DFT results

formula & symmetry & system & theory & calculated band gap [eV] & measured \\
\hline
CdSe₂Te₂Zn₃ & No. 6 & - & HSE06 & 1.51 & - \\
Cd₃Mg₂SeTe₄ & No. 119 & - & HSE06 & 1.91 & - \\
KLiTe & No. 62 & - & HSE06 & 3.33 & - \\
Cu₃SnTe₄ & No. 121 & - & LDA & 0.00 & - \\
AsP₆Sb₅ & No. 157 & - & HSE06+D3(BJ) & 0.00 & - \\
V & No. 227 & - & AM05 & 0.00 & V (Im-3m): band gap 0 eV (a metal, no gap) \\
LuCoZn & Imma & on the lattice of ScCoZn & WC & 0.00 & - \\
CaCd₂O₄Zn & No. 74 & - & GW (G₀W₀@HSE06) & 2.17 & - \\
O₂Te & No. 43 & at 5 GPa & HSE06 & 4.46 & O2Te (P41212): optical gap 3.69 eV (from a Tauc plot for an indirect gap, at room temperature, by diffuse reflectance, on a powder) \\
Al₂NbRhRu₂ & No. 10 & - & r²SCAN & 0.00 & - \\
P₃Sb & No. 146 & - & HSE06 & 1.41 & - \\
Ag₂KPSe₄ & No. 121 & lattice fixed to that of KAg₂PS₄ & HSE06 & 1.84 & - \\
Al₉Mo₂Ru & No. 149 & - & HSE06 & 0.00 & - \\
BiCoTi & No. 216 & - & TPSSh & 1.27 & - \\
HfNiRh₂ & No. 123 & - & HSE12 & 0.00 & - \\
D019 Al₃Ti & - & - & AM05 & 0.00 & Al3Ti (phase not stated): band gap 0 eV (metallic, no gap) \\
AsB₂N & No. 115 & - & B3PW91 & 1.23 & - \\
Cl₆KMgSb & No. 149 & - & B3PW91 & 4.69 & - \\
CSiVZr & No. 164 & - & HSE06 & 0.00 & - \\
AgGaHg₂S₄ & No. 121 & - & r²SCAN0+SOC & 2.12 & - \\
PbSSe₂TeZn₃ & No. 6 & - & r²SCAN+SOC & 1.22 & - \\
Sn2Si5Ge & Pm & - & HSE06 & 0.62 & - \\
AlNbNi₆ & No. 187 & - & HSE06 & 0.00 & - \\
AlAsIn₄P₄ & No. 44 & -1.5% equibiaxial strain in (010) & HSE06 & 1.57 & - \\